Simulation summary

formula & space group & system & method & remark & result & experiment \\
\hline
inverse perovskite Sr$_{3}$SnO & - & uniaxial strain ∥ [001]: +0.8% & optPBE-vdW & - & energy relative to the unstrained cell 0.357 meV/atom; uniaxial stress, positive in tension 0.598 GPa & - \\
rhombohedral Ge4 Ni2 Pt1 & R$\bar{3}$m & - & PBEsol & - & volume 15.1 Å³ per atom & - \\
trigonal Ba2 Ca1 Se3 & P$\bar{3}$m1 & - & N12 & - & elastic Debye temperature 231.9 K & - \\
monoclinic Ag3 Cu1 O2 & C2/m & - & HSEsol & - & volume 14.5 Å³ per atom & - \\
tetragonal Al1 Ir1 Rh1 Ti1 & I$\bar{4}$m2 & - & HSE12 & - & lowest optical phonon at the zone centre (negative if imaginary) 146.7 cm⁻¹ & - \\
stannite copper cadmium tin sulfide & - & +2.4% [001] uniaxial strain, lateral dimensions fixed & PBEsol & - & energy relative to the unstrained cell 3.410 meV/atom; uniaxial stress, positive in tension 2.172 GPa & - \\
rhombohedral In1 N1 Zr2 & R$\bar{3}$m & fixed Ti$_{2}$InN cell & PBEsol & - & lowest optical phonon at the zone centre (negative if imaginary) 127.9 cm⁻¹; resistivity from phonons at 300 K (in the basal plane) 13.58 μΩ cm; resistivity from phonons at 300 K (along c) 15.68 μΩ cm; electron-phonon coupling constant λ 0.251; electrons' mean free path at 300 K 13.31 nm & - \\
cubic In1 N4 Sc3 & Pm$\bar{3}$m & at 3 GPa & HSE06 & - & computed band gap 1.41 eV & - \\
orthorhombic Mn1 Pt5 & Cmmm & - & vdW-DF-C09 & doubtful: it includes the strain energy of another functional's geometry & energy of formation -0.20 eV per atom & - \\
CoBiTe & Pmn21 & - & r2SCAN & - & volume 22.3 Å³ per atom & - \\
InAl4Sb5 & Cm & - & PET-OMat-S+D3(BJ) (machine-learned potential) & - & elastic Debye temperature 251.8 K & - \\
TiNbGe2Si2 & F222 & - & r2SCAN & - & resistivity at 300 K 14.4 μΩ cm & - \\
monoclinic Ba1 Ca1 N4 & C2 & (001) biaxial strain, ε = -1% & r2SCAN+D3(BJ) & - & density of states within about 0.2 eV of the Fermi level 0.460 states/eV per atom & - \\
isoferroplatinum (FePt$_{3}$) & - & (001) biaxial strain, ε = +1.6% & HSE06 & not the ground state & density of states within about 0.2 eV of the Fermi level 0.348 states/eV per atom; spin polarisation near the Fermi level -20.24 %; largest spin moment on one atom 3.860 μB; energy relative to the unstrained cell 7.279 meV/atom; mean in-plane stress, positive in tension 4.575 GPa & unstrained FePt3 (Cu3Au type, Pm-3m): ordered moment = 3.3 μB (for Fe, atomically ordered, neutron diffraction) \\
TaNb4Mo & Cmmm & - & r2SCAN & - & density of states within about 0.4 eV of the Fermi level 1.167 states/eV per atom; highest zone-centre vibration of the computed cell 231.9 cm⁻¹; energy of mixing from Nb5Mo and Ta5Mo in the Cmmm structure -7.185 meV/atom & - \\
rhombohedral lanthanum ferrite & R$\bar{3}$c & uniaxial strain ∥ [0001]: -1% & HSE12 & - & largest spin moment on one atom 4.236 μB & unstrained LaFeO3 (orthorhombic perovskite, Pnma): ordered moment = 4.6 μB (for Fe) \\
D022 VNi3 & I4/mmm & +3.38% shear strain between [100] and [001] & SG4 & - & density of states within about 0.2 eV of the Fermi level 0.661 states/eV per atom; mean Fermi velocity 2.725 10⁵ m/s; energy relative to the unstrained cell 5.953 meV/atom; shear stress 5.201 GPa & - \\
monoclinic F1 O1 Sr1 & C2/m & - & r2SCAN+D3(BJ) & without LO-TO splitting & top optical phonon 883 cm⁻¹ & - \\
monoclinic As2 Bi4 Ga1 In5 & C2 & - & LDA & - & volume 32.3 Å³ per atom & - \\
In4Te2SeS & R3m & - & N12 & doubtful: it includes the strain energy of another functional's geometry & energy of formation -0.31 eV per atom & - \\
Ga5P4Sb & R3m & at 3 GPa & HISS+SOC & - & volume 20.8 Å³ per atom & - \\
Ti2V2N3 & C2/m & - & r2SCAN & - & resistivity at 300 K 72.3 μΩ cm & - \\
orthorhombic Ag1 Ga1 Sn1 Y1 & Pmmm & - & r2SCAN & - & volume 21.5 Å³ per atom & - \\
rocksalt tantalum carbide & - & [001]–[110] shear strain: +1.5% & HSE06 & - & computed band gap 0.00 eV & - \\
tetragonal Al2 Ru3 W1 & P4/mmm & - & r2SCAN+SOC & - & volume 13.8 Å³ per atom & - \\
trigonal Al2 Ca1 Si1 Sn1 & P3m1 & - & r2SCAN & - & density 3.396 g/cm³; mean distance to the nearest neighbour 2.686 Å; lattice constant a 4.294 Å; lattice constant c 7.376 Å; mean distance from the Ca site to its 6 nearest neighbours 3.135 Å & - \\
orthorhombic silicon disulfide & - & uniaxial strain ∥ [100]: -1% & HSE06+D3 & - & longest distance from S to its first shell of neighbours 2.125 Å; mean transverse strain 0.285 % & - \\
tetragonal Ge1 In1 Ir2 & P4/mmm & - & MS2 & - & density of states within about 0.2 eV of the Fermi level 0.264 states/eV per atom; mean Fermi velocity 7.679 10⁵ m/s & - \\
orthorhombic Al1 Ga4 P4 Sb1 & Imm2 & (001) biaxial strain, ε = -2% & r2SCAN & - & lowest optical phonon at the zone centre (negative if imaginary) 64.80 cm⁻¹ & - \\
orthorhombic C1 Mo3 & Immm & - & r2SCAN+rVV10 & - & density of states within about 0.2 eV of the Fermi level 0.673 states/eV per atom; mean Fermi velocity 4.591 10⁵ m/s & - \\
tetragonal lithium metathioborate & I$\bar{4}$2d & - & SevenNet-0+D3(BJ) (machine-learned potential) & - & shear modulus (Hill average) 21.23 GPa; Young's modulus (Hill average) 57.37 GPa; elastic constant C11 120.8 GPa; elastic constant C12 60.77 GPa; elastic constant C13 52.93 GPa; elastic constant C33 58.65 GPa & - \\
trigonal As1 In3 Sb2 & P3m1 & fixed In$_{3}$PSb$_{2}$ cell & PBEsol & without LO-TO splitting & top optical phonon 211 cm⁻¹ & - \\